Compound  Space group  Case  Method  Remark  Result  experiment
Ti2Fe2Rh2SiAl  No. 115  -  PET-OMat-S (machine-learned potential)  -  bulk modulus 208 GPa  -
La3YLu2O9  No. 156  ε_[0001] = +0.5%, uniaxial  HSE06  -  calculated smallest direct gap 5.556 eV; strain-induced change in total energy 0.096 meV per atom; axial stress under uniaxial loading (tensile positive) 0.580 GPa  -
BAlPSb  P-4m2  -  PBEsol  -  heat of formation 0.09 eV/atom  -
Si  No. 206  -  MS0  -  volume 18.2 A^3/atom  volume = 18.26 Å³/atom (diffraction)
Al2In2NPAs2  Pmm2  -  PBEsol  -  volume 20.9 A^3/atom  -
Ti4Mn3Pd  No. 123  +1.6% [110] uniaxial strain, lateral dimensions fixed  r²SCAN  doubtful  D(E) averaged from about 0.2 eV below to about 0.2 eV above E_F 0.764 states/eV per atom; spin polarization near E_F -53.14 %; largest on-site spin moment 2.690 μ_B; strain-induced change in total energy 2.430 meV per atom; axial stress under uniaxial loading (tensile positive) 3.160 GPa  -
CCl3F3Ge  No. 12  -  LDA  doubtful: it includes the strain energy of another functional's geometry  heat of formation -1.37 eV/atom  -
TaRu3  No. 221  -  PBEsol  -  heat of formation -0.17 eV/atom  -